Simulation summary

## Zr2P2O (space group No. 12), -3% isotropic strain within the (100) plane
r2SCAN+SOC results
DOS within ~0.2 eV of E_F: 0.149 states/eV per atom
energy relative to the unstrained structure: 25.64 meV per atom
mean in-plane stress σ_∥ (positive = tensile): -7.655 GPa

## InRh2Si (space group No. 123), cell parameters taken from MgRh2Si
optPBE-vdW results
DOS within ~0.2 eV of E_F: 0.511 states/eV per atom
mean carrier speed at the Fermi energy: 4.143 10⁵ m/s

## CaLuGaSi (space group Amm2)
mBEEF results
DOS within ~0.2 eV of E_F: 0.628 states/eV per atom

## NbPd2 (space group No. 71), pressurized to 2 GPa
HSE06 results
DOS within ~0.2 eV of E_F: 0.479 states/eV per atom
mean carrier speed at the Fermi energy: 6.836 10⁵ m/s

## lutetium (Lu) (space group No. 194), +3% isotropic strain within the (11-20) plane
BLYP results
DOS within ~0.2 eV of E_F: 1.909 states/eV per atom
mean carrier speed at the Fermi energy: 2.629 10⁵ m/s
energy relative to the unstrained structure: 15.11 meV per atom
mean in-plane stress σ_∥ (positive = tensile): 2.577 GPa

## NiCu7 (space group No. 225)
PBEsol results
DOS within ~0.2 eV of E_F: 0.339 states/eV per atom
Voigt–Reuss–Hill shear modulus: 65.43 GPa
VRH Young's modulus: 174.7 GPa
single-crystal elastic constant C11: 223.1 GPa
single-crystal elastic constant C12: 153.3 GPa
single-crystal elastic constant C44: 99.59 GPa

## Ta2MoIr (space group P4/mmm)
optB88-vdW results
DOS within ~0.2 eV of E_F: 0.633 states/eV per atom
mean carrier speed at the Fermi energy: 4.666 10⁵ m/s

## Ta2Cu (space group No. 11)
MS-B86bl results
DOS within ~0.2 eV of E_F: 0.928 states/eV per atom

## GaSc3SeTe5 (space group No. 6)
rVV10 results
DOS within ~0.2 eV of E_F: 0.147 states/eV per atom

## Fe3Ge (space group No. 225), -1.2% uniaxial strain parallel to [111]
PBEsol+SOC results
DOS within ~0.2 eV of E_F: 0.864 states/eV per atom
maximum site-projected spin moment: 2.541 μB
max. abs. orbital moment on a single atom: 0.050 μB
expt.: unstrained Fe3Ge (Pm-3m): ordered moment = 2.2 μB (for Fe, by magnetisation measurements)

## InSnSb (space group No. 186), +2.4% uniaxial strain parallel to [0001]
mBEEF results
DOS within ~0.2 eV of E_F: 0.431 states/eV per atom

## ZrNiAgAl (space group No. 164)
HSE06 results
DOS within ~0.2 eV of E_F: 0.389 states/eV per atom
Voigt–Reuss–Hill shear modulus: 63.31 GPa
VRH Young's modulus: 163.9 GPa
single-crystal elastic constant C11: 232.7 GPa
single-crystal elastic constant C12: 91.16 GPa
single-crystal elastic constant C13: 80.67 GPa

## La2NiAg (space group No. 123)
WC results
DOS within ~0.2 eV of E_F: 1.120 states/eV per atom
mean carrier speed at the Fermi energy: 3.560 10⁵ m/s

## ScIr3 (space group Pm-3m), on the lattice of TiIr3
r2SCAN results
DOS within ~0.2 eV of E_F: 0.917 states/eV per atom
mean carrier speed at the Fermi energy: 4.363 10⁵ m/s

## TaSi (space group No. 141), cell parameters taken from TaAl
mBEEF results
DOS within ~0.2 eV of E_F: 0.694 states/eV per atom
mean carrier speed at the Fermi energy: 4.620 10⁵ m/s

## AgF2 (space group P21/c)
TASK results
DOS within ~0.2 eV of E_F: 0.407 states/eV per atom

## ScPdSn (space group No. 186)
optPBE-vdW results
remark: doubtful
DOS within ~0.2 eV of E_F: 0.830 states/eV per atom

## BaCdCu2P2 (space group No. 164), cell parameters taken from BaMgCu2P2
LDA results
DOS within ~0.2 eV of E_F: 0.077 states/eV per atom

## AgSnF6 (space group No. 2), +3% isotropic strain within the (001) plane
LAK results
DOS within ~0.2 eV of E_F: 0.607 states/eV per atom

## Pd3In (space group No. 221), biaxially strained by +1.5% in the (111) plane, cell otherwise fixed
PBEsol results
DOS within ~0.2 eV of E_F: 0.852 states/eV per atom
mean carrier speed at the Fermi energy: 3.395 10⁵ m/s
energy relative to the unstrained structure: 8.227 meV per atom
mean in-plane stress σ_∥ (positive = tensile): 5.354 GPa

## La3FeBi (space group No. 160), +1% isotropic strain within the (0001) plane
vdW-DF3-opt1 results
DOS within ~0.2 eV of E_F: 0.873 states/eV per atom
energy relative to the unstrained structure: 1.862 meV per atom
mean in-plane stress σ_∥ (positive = tensile): 1.090 GPa

## Y2PdAg (space group No. 123), +2% isotropic strain within the (110) plane
r2SCAN results
DOS within ~0.2 eV of E_F: 0.723 states/eV per atom
mean in-plane stress σ_∥ (positive = tensile): 2.109 GPa

## Zr2VC (space group No. 187)
optB88-vdW results
DOS within ~0.2 eV of E_F: 1.164 states/eV per atom

## LaAuF6 (space group No. 225)
PBEsol results
remark: doubtful
DOS within ~0.2 eV of E_F: 0.854 states/eV per atom